Calculated properties

Calculations on a 2D sheet of ordered Sn0.5Ge0.5Te2 with PBE yield a density of states within about 0.2 eV of the Fermi level of 0.630 states/eV per atom.

Calculations on Ba2ZrMoO6 in Fm-3m with LDA yield a density of states within about 0.2 eV of the Fermi level of 0.378 states/eV per atom.

With PBEsol, we obtain for V3Se4 in C2/m (biaxially strained by -1% in the (001) plane) a density of states within about 0.2 eV of the Fermi level of 0.584 states/eV per atom, a spin polarisation near the Fermi level of 8.15 %, a largest spin moment on one atom of 1.526 μB, an energy relative to the unstrained cell of 2.372 meV/atom and a mean in-plane stress, positive in tension of -1.858 GPa.

With PBE, we obtain for NaLaRu2O6 in P4/mmm a density of states within about 0.2 eV of the Fermi level of 0.690 states/eV per atom, a spin polarisation near the Fermi level of 13.38 % and a largest spin moment on one atom of 0.291 μB.

With PBE+D3(BJ), we obtain for TaSn2Te6 in P-3m1 a density of states within about 0.2 eV of the Fermi level of 0.645 states/eV per atom.

Calculations on zirconium monobromide in R-3m (+2.4% (0001) biaxial strain, out-of-plane dimension fixed) with PBE+D3(BJ) (remark: doubtful) yield a density of states within about 0.2 eV of the Fermi level of 0.172 states/eV per atom.

Calculations on TiCuAl2 in Imm2 ([010] axis strained uniaxially by +4.5%) with r²SCAN yield a density of states within about 0.2 eV of the Fermi level of 0.774 states/eV per atom and a mean Fermi velocity of 3.720 10⁵ m/s.

Calculations on TiMoCN in R3m with r²SCAN yield a density of states within about 0.2 eV of the Fermi level of 0.376 states/eV per atom and a mean Fermi velocity of 5.397 10⁵ m/s.

With PBE, we obtain for HfVH3 in Cmcm a density of states within about 0.2 eV of the Fermi level of 0.525 states/eV per atom, a spin polarisation near the Fermi level of 24.78 % and a largest spin moment on one atom of 0.517 μB.

With r²SCAN, we obtain for IrMoO5 in Amm2 (-1.2% biaxial strain in the (001) plane) a density of states within about 0.2 eV of the Fermi level of 0.233 states/eV per atom, an energy relative to the unstrained cell of 7.371 meV/atom and a mean in-plane stress, positive in tension of -7.344 GPa.

With PBEsol, we obtain for A15 Mo3Ge (at the lattice parameters of Mo3Si) a density of states within about 0.2 eV of the Fermi level of 0.512 states/eV per atom.

Calculations on NbRu in P4/mmm (-1.2% uniaxial strain along [110]) with r²SCAN yield a density of states within about 0.2 eV of the Fermi level of 1.058 states/eV per atom and a mean Fermi velocity of 5.025 10⁵ m/s.

With LDA, we obtain for WMo2 in Fmmm a density of states within about 0.2 eV of the Fermi level of 0.582 states/eV per atom and a mean Fermi velocity of 7.330 10⁵ m/s.

Calculations on HfNbW2Si4 in Pmm2 with PBEsol yield a density of states within about 0.2 eV of the Fermi level of 0.430 states/eV per atom.

Calculations on B1 silicon carbide with r²SCAN yield a density of states within about 0.2 eV of the Fermi level of 0.103 states/eV per atom.

Calculations on ordered Mg0.5Cd0.5SnSe2 in Cmmm (uniaxial ε_[001] = +1.6%, ε_⊥ = 0) with PBE+D3(BJ) yield a density of states within about 0.2 eV of the Fermi level of 0.143 states/eV per atom.

Calculations on GaSi2 in P-3m1 (at the lattice parameters of GaAl2) with r²SCAN yield a density of states within about 0.2 eV of the Fermi level of 0.397 states/eV per atom.

Calculations on Ge2BiGaSe5 in P3m1 with rev-vdW-DF2 yield a density of states within about 0.2 eV of the Fermi level of 0.342 states/eV per atom.

With PBE, we obtain for InAlPSb in P3m1 (on the lattice of GaAlPSb) a density of states within about 0.2 eV of the Fermi level of 0.119 states/eV per atom.

With PBE, we obtain for La2FeAlO6 in P4/mmm a density of states within about 0.2 eV of the Fermi level of 0.248 states/eV per atom, a spin polarisation near the Fermi level of -58.43 % and a largest spin moment on one atom of 2.286 μB.

With PBE+D3(BJ), we obtain for CuSe in P63/mmc a density of states within about 0.2 eV of the Fermi level of 0.595 states/eV per atom, a mean Fermi velocity of 5.688 10⁵ m/s and an energy relative to the Cmcm structure of 6.99 meV/atom.

Calculations on GeSiCSn in Cm (biaxially strained by +1.5% in the (100) plane) with LDA yield a density of states within about 0.2 eV of the Fermi level of 0.272 states/eV per atom, an energy relative to the unstrained cell of 3.242 meV/atom and a mean in-plane stress, positive in tension of 2.002 GPa.

Calculations on MgPdF4 in Cmmm (+2% biaxial strain in the (010) plane) with PW91 yield a density of states within about 0.2 eV of the Fermi level of 0.894 states/eV per atom, an energy relative to the unstrained cell of 6.236 meV/atom and a mean in-plane stress, positive in tension of 3.517 GPa.

Calculations on half-Heusler MnPtSn (at a pressure of 6 GPa) with PBEsol yield a density of states within about 0.2 eV of the Fermi level of 0.573 states/eV per atom, a mean Fermi velocity of 5.087 10⁵ m/s, a spin polarisation near the Fermi level of -11.79 % and a largest spin moment on one atom of 3.432 μB. In the lab, MnPtSn (cubic half-Heusler, F-43m) at ambient pressure shows an ordered moment of 3.52 μB (for Mn, 2 K, powder neutron diffraction).